DFT results

tetragonal beta-bismuth sesquioxide(101) surface; r2SCAN+rVV10; surface energy 0.55 J/m²
LaPtSb (space group F4̄3m); r2SCAN; volume 26.7 Å³ per atom
V₂RuB₂ (space group P4/mbm); r2SCAN (remark: the magnetic order is undecided); largest atomic moment 0.25 μB; magnetisation 0.16 T; size of the spin polarisation at Fermi level 4 %; lead of parallel spins over the best other order 1 meV per magnetic atom
LiCdBO3 (space group P-1); AFQMC on cohesion (with the RPA's size correction); cohesive energy by AFQMC 5.01 eV per atom; share of the cohesive energy that comes from correlation 31 %
Sr₂RuH₆ (space group Fm3̄m); r2SCAN, Reuss's bound at 300 K; Reuss bulk modulus at 300 K by r2SCAN 46.8 GPa
MnGa2Se4 (space group I-4); r2SCAN+rVV10; bulk modulus 42 GPa [lab value: bulk modulus = 44 GPa (low-pressure tetragonal phase, high-pressure X-ray diffraction)]
Cu₂SiTe₃ (space group Cc); r2SCAN+rVV10; bulk modulus 62 GPa
Fe₃Co(311) surface (space group P4/mmm); r2SCAN; surface energy 2.81 J/m²
Sc₂O₂Se (space group P6₃/mmc); diffusion Monte Carlo on cohesion (with LDA's fixed nodes, against r2SCAN); correction by diffusion Monte Carlo to the cohesive energy -0.14 eV per atom
Hf3TiN (space group C2/m); r2SCAN; net moment 0.00 μB per atom
C15 TaCo₂; PBEsol+DMFT at 600 K with a fixed double counting; magnetic ions' share of the states at the poorer edge of the gap by DMFT, taken as 0 if there is no gap or a wide band sets it 0.00 %
KF (space group Fm-3m); diffusion Monte Carlo on cohesion (with LDA's fixed nodes); cohesive energy by diffusion Monte Carlo 3.80 eV per atom [lab value: cohesive energy = 175.8 kcal/mol, or 3.812 eV per atom]